1. trigonal ordered Mg0.5Cd0.5Se (space group No. 156): HSE06@PBE calculated VBM–CBM gap 2.11 eV
2. Cu2As2O7 (space group C2/m): DFT-HSE06 (remark: not the ground state) highest spin moment of any atom 0.778 Bohr magnetons
3. rhombohedral BiSbSe2Te (space group No. 160): optB88-vdW (remark: without LO-TO splitting) maximum zone-center phonon frequency (no LO-TO splitting) 171 cm⁻¹ [observed: highest zone-centre phonon = 186.6 cm⁻¹ (5 K, polarised Raman scattering)]
4. tetragonal Pb2HfNbO6 (space group No. 123): DFT-PBEsol a-axis lattice constant 4.078 Å, cell parameter along the c axis 8.169 Å, crystal density 9.554 g/cm³, mean nearest-neighbour distance 2.196 Å, d_min(O–first shell) 2.004 Å, distance from O to its farthest first-shell neighbor 2.081 Å
5. B2 MgDy: DFT-PBEsol (remark: without LO-TO splitting) maximum zone-center phonon frequency (no LO-TO splitting) 214 cm⁻¹
6. tetragonal CsPbCl2Br (space group No. 123), -2% uniaxial strain along [100]: DFT-PBE calculated direct gap Eg,dir 1.667 eV [observed: unstrained CsPbCl2Br (alloy, Pnma): band gap = 2.88 eV]
7. HgZnSe2 (space group P3m1), +1.6% biaxial strain in the (0001) plane, other dimensions held: DFT-PBE calculated VBM–CBM gap 0.00 eV
8. orthorhombic ordered Sn0.5Ge0.5O2 (space group No. 65): rev-vdW-DF2 lowest zone-center optical phonon frequency (negative if imaginary) 91.10 cm⁻¹
9. trigonal Ge2BiGaS5 (space group No. 156), at 1.5 GPa: DFT-HSE06 calculated direct gap Eg,dir 0.853 eV
10. half-Heusler LuPtSb: DFT (LDA) (remark: doubtful: so small a gap may close between the k-points) calculated VBM–CBM gap 0.10 eV
11. cubic PtHg2 (space group No. 225): DFT-PBE (remark: without LO-TO splitting) maximum zone-center phonon frequency (no LO-TO splitting) 104 cm⁻¹
12. La2MnAlO6 (space group P4/mmm): DFT-PBE (remark: doubtful: the average over energy may be far from the value at the Fermi level itself, and can even change the other way) average DOS within approximately ±0.2 eV of the Fermi level 0.154 states/eV per atom, spin polarization near EF -21.66 %
13. orthorhombic Mg5SSe3Te (space group No. 44): DFT-HSE06 calculated direct gap Eg,dir 2.890 eV
14. tetragonal Ba2TiSnO6 (space group No. 123), -1.6% biaxial strain in the (100) plane: DFT-PBE cell volume per atom 13.5 Å3/atom
15. rhombohedral CdCoS2 (space group No. 160): optB88-vdW cell volume per atom 20.9 Å3/atom
16. bcc metallic silver: DFT (LDA) average DOS within approximately ±0.2 eV of the Fermi level 0.269 states/eV per atom, mean Fermi speed 13.96 10⁵ m/s, elastic stiffness coefficient c11 126.8 GPa, elastic stiffness coefficient c12 139.3 GPa, elastic stiffness coefficient c44 78.56 GPa